According to vdW-DF3-opt1, Sc₂SbBi (P6₃/mmc) (at 4 GPa) has a density of states within about 0.2 eV of the Fermi level of 0.232 states/eV per atom.

At the rSCAN level, CaAuSb (P6₃mc) shows a calculated band gap of 0.00 eV.

According to DFT (PBEsol), Cd4MnSe2Te3 (Imm2) (remark: not the ground state) has a volume of 30.8 Å³ per atom.

According to rVV10, Ti₂GeSSe₅ (P3m1) has a formation energy of -0.78 eV per atom.

According to PET-OMAD-S (machine-learned potential), GaB₃N₃As (R3m) has a lowest optical phonon at the zone centre (negative if imaginary) of 103.2 cm⁻¹.

At the DFT (r2SCAN) level, CuPS₃ (P4₂/mnm) (+2.4% uniaxial strain along [001]) shows an energy relative to the unstrained cell of 2.213 meV/atom and a uniaxial stress, positive in tension of 1.448 GPa.

According to DFT (PBEsol), Pd₉AlSn₂ (P3̄m1) has a volume of 15.2 Å³ per atom.

At the SOGGA11 level, GeSiC2 (R3m) shows a volume of 11.5 Å³ per atom.

At the DFT (LDA) level, RbKNaAs (F4̄3m) shows a Poisson's ratio (Hill average) of 0.317, a longitudinal speed of sound in a polycrystal of 3.254 km/s, a transverse speed of sound in a polycrystal of 1.685 km/s and an elastic Debye temperature of 185.7 K.

According to DFT (r2SCAN), KLuRuH₆ (F4̄3m) has a volume of 10.3 Å³ per atom.

According to DFT (PBEsol), Cs₂Ca₂AsBi (P4mm) (remark: doubtful) has a mean electronic relative permittivity of 6.794, a mean lattice thermal conductivity at 300 K of 0.990 W/(m K), a lattice thermal conductivity across the c axis at 300 K of 1.260 W/(m K), a lattice thermal conductivity along the c axis at 300 K of 0.451 W/(m K), a mean lattice thermal conductivity at 300 K with a single isotope of each element of 1.000 W/(m K) and a long-wavelength refractive index (mean over directions) of 2.607.

According to MACE-MPA-0 (machine-learned potential), Mg₂Pb₂SnS₅ (R3m) (-2.4% uniaxial strain along [0001]) has a lowest optical phonon at the zone centre (negative if imaginary) of 30.43 cm⁻¹.

According to rSCAN, Ir₂MgGa (Fm3̄m) has a density of states within about 0.2 eV of the Fermi level of 0.245 states/eV per atom and a mean Fermi velocity of 10.30 10⁵ m/s.

At the PBEsol0 level, ordered Ge₀.₅Si₀.₅O₂ (Cmmm) (+4.5% shear strain between [001] and [100]) shows a calculated band gap of 5.93 eV.

At the GFN1-xTB (tight binding) level, ordered PbS₀.₂₅Se₀.₅Te₀.₂₅ (R3m) shows a volume of 26.3 Å³ per atom.

According to CAM-B3LYP, wurtzite BP (P63mc) (-0.8% uniaxial strain along [0001]) has a calculated smallest direct gap of 6.576 eV. In the lab, BP (F-43m) shows a smallest direct gap of 4.25 eV (film, photo- and electroreflectance).

At the DFT (LDA) level, NaGeNO (Pmmn) (remark: doubtful) shows a hole mass (harmonic mean over directions) of 0.677 m_e.

At the PET-MAD-S 1.6 (machine-learned potential) level, SbAsV2O8 (P2) shows a lowest optical phonon at the zone centre (negative if imaginary) of -208.1 cm⁻¹.

According to DFT (PBEsol), ScSbO₄ (Cmmm) (+0.8% uniaxial strain along [010]) has a volume of 12.0 Å³ per atom.

According to DFT (r2SCAN), ordered Ge₀.₅Sn₀.₅ (Pmma) (on the lattice of SiSn) has a mean distance to the nearest neighbour of 2.537 Å and a mean distance from the Ge site to its 4 nearest neighbours of 2.537 Å.

According to DFT (r2SCAN), Zn₇Se₄S₂Te (Cm) (+5.4% shear strain between [001] and [010]) has an energy relative to the unstrained cell of 8.634 meV/atom and a shear stress of 2.273 GPa.

At the rVV10 level, LaPdIn3 (I4mm) (remark: doubtful: it includes the strain energy of another functional's geometry) shows a formation energy of -0.50 eV per atom.

At the DFT (r2SCAN) level, BaMoO₄ (I4₁/amd) shows an electron effective mass of 1.11 electron masses.

According to LAK, 3C-SiC (F-43m) has a calculated band gap of 2.19 eV. When it is measured, the band gap is 2.3 eV (3C, indirect).

At the DFT (r2SCAN) level, Hg₂SiS₄ (I4̄) shows a volume of 23.3 Å³ per atom.

According to PET-MAD-S 1.6+D3(BJ) (machine-learned potential), TePCl (P3m1) has a volume of 24.6 Å³ per atom.

According to DFT (PBEsol), TiNb7 (P4/mmm) has a volume of 17.4 Å³ per atom.

According to mBJ, YVO4 (I41/amd) has a calculated band gap of 3.83 eV. As measured, YVO4 (I41/amd) has a band gap of 3.8 eV (zircon, single crystal, optical absorption and reflectance).

At the PBEsol+DMFT level, antiperovskite Ni₃InC shows a largest lasting moment of a d shell in the paramagnet of 0.043 μB, a largest instantaneous moment of a d shell of 1.021 μB and a mass enhancement of the quasiparticles of 1.239.

According to HISS, Na4Au2PBi (Amm2) has a volume of 24.6 Å³ per atom.

At the HSE12s level, CaMg2Al2 (I4/mmm) shows a calculated band gap of 0.00 eV.

According to SevenNet-0 (machine-learned potential), Ca₃CoO₆ (C2/m) (remark: without LO-TO splitting) has a highest zone-center phonon of 605 cm⁻¹.